DFT results

When Mg4Sb2O9 (P-3c1) is calculated with hybrid DFT (HSE06), the calculated minimum direct energy gap is 4.86 eV.

We ran hybrid DFT (HSE06) on B₂CS (#122) and found that its calculated minimum direct energy gap is 2.22 eV.

We ran hybrid DFT (HSE06) on B₂Cu₂O₅ (#2) and found that its calculated minimum direct energy gap is 3.91 eV, its crystal density is 4.00 g/cm3 and its energy relative to the most stable decomposition products is 72 meV atom⁻¹.

We ran hybrid DFT (HSE06) on AlCaO₆TiY (#7) and found that its calculated minimum direct energy gap is 5.01 eV and its calculated fundamental gap including spin–orbit effects is 4.99 eV.

We ran hybrid DFT (HSE06) on ClGdI₈O₂₃Sn (#1) and found that its calculated minimum direct energy gap is 4.07 eV.

When MgP₂Sn (#115) is calculated with hybrid DFT (HSE06), the calculated minimum direct energy gap is 1.43 eV and the calculated fundamental gap including spin–orbit effects is 1.41 eV.

When MoO₇SnTi (#14) is calculated with hybrid DFT (HSE06), the calculated minimum direct energy gap is 2.87 eV and the calculated fundamental gap including spin–orbit effects is 2.86 eV.

When As₂₄MgSi₂₀ (#12) is calculated with hybrid DFT (HSE06), the calculated minimum direct energy gap is 1.16 eV.

When IrO₉P₃ (#9) is calculated with hybrid DFT (HSE06), the calculated minimum direct energy gap is 4.30 eV and the calculated fundamental gap including spin–orbit effects is 4.14 eV.

When Ba₄Hf₃O₁₂ (#15) is calculated with hybrid DFT (HSE06), the calculated minimum direct energy gap is 4.67 eV.

When MgF2 (Pnma) is calculated with hybrid DFT (HSE06), the calculated minimum direct energy gap is 9.23 eV. In experiments on MgF2 (P42/mnm), the band gap is 12.0 eV.

We ran hybrid DFT (HSE06) on FeSe (#119) and found that its calculated minimum direct energy gap is 2.86 eV.

We ran hybrid DFT (HSE06) on CaN₂Sn (#194) and found that its calculated minimum direct energy gap is 2.77 eV, its calculated fundamental gap including spin–orbit effects is 2.78 eV, its crystal density is 5.99 g/cm3 and its energy relative to the most stable decomposition products is 52 meV atom⁻¹. Measurements on CaN2Sn (R-3m) find a band gap of 2.3 eV (UV-vis diffuse reflectance).

When Ba₃CsIrO₁₃RbTa₃ (#38) is calculated with hybrid DFT (HSE06), the calculated minimum direct energy gap is 1.89 eV.

We ran hybrid DFT (HSE06) on Hf₂I₇Rb₃ (#15) and found that its calculated minimum direct energy gap is 1.27 eV.

We ran hybrid DFT (HSE06) on Li8HfO6 (P63cm) and found that its calculated minimum direct energy gap is 5.72 eV.

We ran hybrid DFT (HSE06) on La₃NO₇ (#2) and found that its calculated minimum direct energy gap is 3.11 eV.

We ran hybrid DFT (HSE06) on InSe (#166) and found that its calculated minimum direct energy gap is 1.38 eV and its calculated fundamental gap including spin–orbit effects is 1.35 eV. In the lab, InSe (rhombohedral, R3m) shows a smallest direct gap of 1.35 eV. In the lab, InSe (ε and β) shows a band gap of 1.25 eV (298 K, direct, approximate).

When BNaO₂ (#167) is calculated with DFT (r2SCAN), the calculated minimum direct energy gap is 4.95 eV.

We ran hybrid DFT (HSE06) on HfSnO4 (Amm2) and found that its calculated minimum direct energy gap is 3.25 eV and its calculated fundamental gap including spin–orbit effects is 3.26 eV.

When GeMgNa₂O₄ (#7) is calculated with hybrid DFT (HSE06), the calculated minimum direct energy gap is 5.24 eV, the crystal density is 3.20 g/cm3 and the energy relative to the most stable decomposition products is -14 meV atom⁻¹.

We ran hybrid DFT (HSE06) on O₂Ti (#150) and found that its calculated minimum direct energy gap is 4.06 eV. When O2Ti (anatase, I41/amd) is measured, the smallest direct gap is 3.98 eV (experiment quoted from earlier work).

We ran hybrid DFT (HSE06) on CHf₂N₄ (#164) and found that its calculated minimum direct energy gap is 3.87 eV.

We ran DFT (r2SCAN) on Ba₂H₂LuO₄Sc (#152) and found that its calculated minimum direct energy gap is 3.91 eV.

When SSe₂ (#5) is calculated with hybrid DFT (HSE06), the calculated minimum direct energy gap is 2.25 eV and the calculated fundamental gap including spin–orbit effects is 2.04 eV.

When beta-B₄CaO₇ is calculated with DFT (r2SCAN), the calculated minimum direct energy gap is 7.45 eV.

When Mg₂O₃Ti (#187) is calculated with hybrid DFT (HSE06), the calculated minimum direct energy gap is 2.32 eV.

We ran hybrid DFT (HSE06) on BaF₆InLiZn (#216) and found that its calculated minimum direct energy gap is 5.04 eV.

We ran hybrid DFT (HSE06) on CeTh3O8 (R-3m) and found that its calculated minimum direct energy gap is 3.56 eV.

We ran hybrid DFT (HSE06) on Mg₂O₁₆Sn₂TeZn₇ (#5) and found that its calculated minimum direct energy gap is 3.32 eV and its crystal density is 5.88 g/cm3.

When hexagonal SZn is calculated with r2SCANh, the calculated minimum direct energy gap is 3.45 eV, the crystal density is 4.13 g/cm3 and the energy relative to the most stable decomposition products is -618 meV atom⁻¹. When SZn (P63mc) is measured, the band gap is 3.91 eV (2H, 2 K, gap at Gamma) and the density is 4.09 g/cm³ (wurtzite 2H, X-ray density).

When Al₅LiS₈ (#216) (no spin) is calculated with r2SCAN+rVV10, the calculated minimum direct energy gap is 2.59 eV.